V3CrSe8 (#164) | HSE | computed bandgap 0.00 eV
CuPd2 (#139) | GGA-PBEsol | K0 191 GPa
MnAlGe (I4mm), on the lattice of MnAlSi | BEEF-vdW | softest optical mode frequency at q = 0 (negative if unstable) 257.3 cm-1
LiSbSe2 (#166) | r²SCAN | mass density 5.155 g/cm³ | mean nearest-neighbour (NN) spacing 2.832 angstrom | lattice parameter a 4.036 angstrom | unit cell dimension c 19.64 angstrom | Li-site bond length averaged over the 6 nearest neighbours 2.816 angstrom
CdZn3S2Se2 (#160), keeping the MgZn3S2Se2 lattice | r²SCAN (remark: without LO-TO splitting) | ω_max(Γ) 335 cm-1
TiTa2Nb3C3 (#146) | HSE12 | computed bandgap 0.00 eV
YTeBr (#59), +2% (001) biaxial strain, out-of-plane dimension fixed | DD-RSH-CAM | computed bandgap 2.73 eV
NaAlSi (#194) | vdW-DF3-opt2 | volume per atom 23.1 Å3/atom; vs expt.: NaAlSi (P4/nmm): volume = 21.03 Å³/atom (diffraction)